First-principles data

According to r²SCAN+rVV10, BiScSe3 (P2/m) has a bulk modulus of 35 GPa. According to r²SCAN+rVV10, Mg$_{2}$V$_{3}$O$_{6}$ (C2/m, no. 12) has an average volume per atom of 9.9 Å^3/atom. At the r²SCAN+U+rVV10 level, CoIBr (P3m1) shows a heat of formation of -0.45 eV atom⁻¹. At the r²SCAN+rVV10 level, double perovskite Cs$_{2}$NaBiCl$_{6}$ shows a mass density of 3.78 g/cm^3, an E$_{hull}$ (compound itself excluded from the hull) of -12 meV/atom and a cohesive energy per atom of 3.25 eV atom⁻¹. At the r2SCAN level, Pd$_{2}$InGa (P2$_{1}$, no. 4) shows a heat of formation of -0.59 eV atom⁻¹. According to r²SCAN+rVV10, Cs$_{2}$WS$_{4}$ (Pmn2$_{1}$, no. 31) has a heat of formation of -1.18 eV atom⁻¹. At the r²SCAN+rVV10 level, AgF2 (Cmce) shows a maximum atomic magnetic moment μ$_{max}$ of 0.49 Bohr magnetons, a magnetization of 0.00 T and an E(lowest non-FM order) − E(FM) of -61.2 meV per magnetic atom. In experiments on AgF2 (orthorhombic, Pbca), the ordered moment is 0.66 μB (for Ag, 4.2 K). At the r²SCAN+rVV10 level, Ni2FeCl7 (P1) shows a heat of formation of -1.11 eV atom⁻¹. According to r2SCAN, MnCo$_{2}$Pt (I4/mmm, no. 139) has a magnetic moment per atom of 2.04 μB/atom. At the r2SCAN level, MoRuB (P$\bar{6}$2m, no. 189) shows a heat of formation of -0.18 eV atom⁻¹. At the r2SCAN level, NpMnB$_{4}$ (Cmmm, no. 65) shows a theoretical bandgap of 0.00 eV. At the PBE level, FeCr$_{3}$S$_{6}$ (R$\bar{3}$, no. 148) shows an average volume per atom of 15.9 Å^3/atom. At the r2SCAN level, Lu$_{6}$MnSn$_{2}$ (P$\bar{6}$2m, no. 189) shows a magnetic moment per atom of 0.02 μB/atom. According to PBE, PrCo4B3 (P4/nbm) has a shear modulus μ of 76 GPa and a Young's modulus (Y) of 197 GPa. According to an independent-particle absorption spectrum (r²SCAN+rVV10, shifted to HSE06's gap), LuGeSe$_{3}$ (R$\bar{3}$, no. 148) (gap: HSE06, wavelength: 589, thickness: 500) has a theoretical absorption onset relative to the band gap of 0.10 eV, a spread of the absorption onset energy E$_{onset}$ between polarisations of 0.00 eV, an absorption coefficient at 589 nm of 0.00 per μm and a theoretical maximum solar cell efficiency for a film 500 nm thick of 17.9 %. According to HSE06, CrVO$_{3}$ (R$\bar{3}$, no. 148) has a bandgap calculated with the HSE06 hybrid functional of 2.75 eV. According to optB86b-vdW, Nb2Se3S (P3m1) has an E$_{hull}$ (compound itself excluded from the hull) of 15 meV/atom and a DOS at E$_{F}$ of 1.02 per eV per atom. According to HSE06, Zn$_{3}$FeSe$_{3}$S (Pmm2, no. 25) has a theoretical bandgap of 2.46 eV. At the r²SCAN+U level, CoCl2 (Fd-3m) shows a magnetic moment per atom of 1.00 μB/atom. According to r2SCAN, FePO$_{4}$ (I$\bar{4}$, no. 82) has a maximum atomic magnetic moment μ$_{max}$ of 3.76 Bohr magnetons, a magnetization of 0.00 T and an E(lowest non-FM order) − E(FM) of -23 meV per magnetic atom. Experiment gives FePO4 (Pnma) an ordered moment of 4.15 μB (for Fe, at 2 K, by neutron diffraction, on a powder). According to r2SCAN, NaNbWO$_{6}$ (R3, no. 146) has a r2SCAN electronic dielectric constant of 3.67. According to r2SCAN, FeCoAl (P$\bar{3}$m1, no. 164) has a heat of formation of -0.27 eV atom⁻¹. At the a test of r²SCAN+U+rVV10's magnetic order (no splitting calculated) level, VI$_{3}$ (P$\bar{1}$, no. 2) shows an average altermagnetic spin splitting (HSE06) of 0.000 eV. At the r2SCAN level, Cs$_{4}$Li$_{2}$RuP$_{4}$ (P$\bar{4}$2m, no. 111) shows a magnetic moment per atom of 0.00 μB/atom.